DFT results

formula	space group	system	functional	result	observed
BN	P-6m2, no. 187	(0001) biaxial strain, ε = -3%	TASK	calculated band gap 6.05 eV	unstrained BN (P-6m2): optical gap = 6.04 eV (deep-UV cryogenic micro-photoluminescence of the exciton)
TiWRuIr	P4mm, no. 99	same cell size and shape as TiWRuCu	GGA-PBEsol	in-plane ρλ product 7.964 10⁻¹⁶ Ω m²; ρ × λ parallel to the c axis 27.22 10⁻¹⁶ Ω m²	-
full-Heusler TiNi2Sn	-	at a pressure of 8 GPa	LDA (VWN)+SOC	density of states within about 0.2 eV of the Fermi energy 0.622 states/eV per atom; avg. Fermi velocity vF 3.183 10⁵ m/s	-
NaCl-type BaS	-	ε_biax = +1.5% in the (111) plane, all other strains zero	GGA-PBE	strain energy 4.089 meV atom⁻¹; mean biaxial stress (tension positive) 1.360 GPa	-